At the SevenNet-l3i5 (machine-learned potential) level, ordered Mg₀.₇₅Zn₀.₂₅O [Pm3̄m, No. 221] shows an energy relative to the P4/mmm structure of -1.49 meV/atom.

According to GFN1-xTB (tight binding), CN₇Ti₈ [Cmmm, No. 65] (biaxial ε∥ = +3%, (001) plane) has an energy relative to the unstrained cell of 19.21 meV/atom and a mean in-plane stress, positive in tension of 10.12 GPa.

At the PBEsol level, InNbO₂Te₂ [P2₁, No. 4] (+2% strain applied along the [001] axis) shows a volume of 20.8 Å³ per atom.

According to MACE-MPA-0 (machine-learned potential), CrSn₂ [P6₄22, No. 181] (remark: not the ground state) has a formation energy of 0.33 eV per atom.

At the WC level, Nb2CuAl [Pmmm] shows a volume of 15.5 Å³ per atom.

According to PBE, ordered Sc₀.₇₅In₀.₂₅N [C2/m, No. 12] (biaxial ε∥ = -1%, (001) plane) has a lattice constant a of 10.57 Å, a lattice constant b of 3.207 Å, a lattice constant c of 5.623 Å, a density of 5.398 g/cm³, a mean distance to the nearest neighbour of 2.234 Å and a shortest distance from N to its first shell of neighbours of 2.214 Å.

According to PBEsol, Al₃Ru₂Ti₃ [Pmm2, No. 25] (-1.6% strain applied along the [100] axis) has a density of states within about 0.2 eV of the Fermi level of 0.800 states/eV per atom and a largest spin moment on one atom of 0.000 μB.

At the PBEsol level, Al₃RhTi₂ [Pmm2, No. 25] shows a density of 5.155 g/cm³, a mean distance to the nearest neighbour of 2.710 Å, a lattice constant a of 3.802 Å, a lattice constant b of 3.956 Å, a lattice constant c of 11.98 Å and a mean distance from the Rh site to its 12 nearest neighbours of 2.749 Å.

According to MACE-MPA-0 (machine-learned potential), MgZn4S4Se [R3m] (remark: without LO-TO splitting) has a highest zone-center phonon of 363 cm⁻¹.

According to PBE, an ultrathin sheet of Se₄SnZr (keeping the ZrSnS₄ lattice) has a work function of 5.59 eV.

According to r²SCAN0, ScBiO2Te [I4mm] (-3% biaxial strain in the (110) plane, other dimensions held) has a computed band gap of 2.29 eV.

According to LDA, Al₂O₆SiZn [I4/m, No. 87] has a volume of 9.7 Å³ per atom.

According to PBE, an ultrathin sheet of PtSe₄Sn (strained +1.5% along both in-plane axes) has a mean distance to the nearest neighbour of 2.582 Å, a height between the outermost atoms of 2.971 Å, a shortest distance from Se to its first shell of neighbours of 2.546 Å and a longest distance from Se to its first shell of neighbours of 2.753 Å.

At the SevenNet-l3i5 (machine-learned potential) level, ordered Hf₀.₅Ti₀.₅Ge [P2₁/m, No. 11] shows a bulk modulus of 129 GPa.

At the r2SCAN level, NbScSn₄ [F222, No. 22] (biaxial ε∥ = +3%, (010) plane) shows a density of states within about 0.2 eV of the Fermi level of 0.439 states/eV per atom.

According to PBEsol, NbO₆ScSn₂ [P4/mmm, No. 123] has a volume of 13.1 Å³ per atom.

According to PBE, FeNiO₂ [P2/m, No. 10] has a formation energy of -0.75 eV per atom.

At the rSCAN level, ordered Sc₀.₅Al₀.₅N [R3̄m, No. 166] (+2% strain applied along the [112̄0] axis) shows a hole mass (harmonic mean over directions) of 0.476 m_e, an energy relative to the unstrained cell of 4.608 meV/atom and a uniaxial stress, positive in tension of 7.622 GPa.

At the r2SCAN level, AgMgZn₂ [Fm3̄m, No. 225] (at p = 12 GPa) shows a computed band gap of 0.00 eV.

According to HSE06@PBE, SnPtS4 [P2/m] (remark: doubtful: the step to a band edge, which was taken from another method's bands, may not hold here) has a computed band gap of 1.33 eV.

At the HSE06 level, Mg₃SeTe₂ [P3m1, No. 156] shows a computed smallest direct gap of 2.868 eV.

At the PBEsol level, MoP [P-6m2] (remark: without LO-TO splitting) shows a highest zone-center phonon of 412 cm⁻¹. In the lab, MoP (P-6m2) shows a highest zone-centre phonon of 409 cm⁻¹ (single crystal, Raman at room temperature).

At the r²SCAN+rVV10 level, Al₃AsPSb [P3m1, No. 156] shows a volume of 24.0 Å³ per atom.

According to PBE, an ultrathin sheet of HfS₂Se₂Sn (uniaxial strain εyy = -3%, y in-plane and ⊥ shortest lattice vector) has an energy relative to the unstrained cell of 6.111 meV/atom and a uniaxial stress, positive in tension of -1.303 N/m.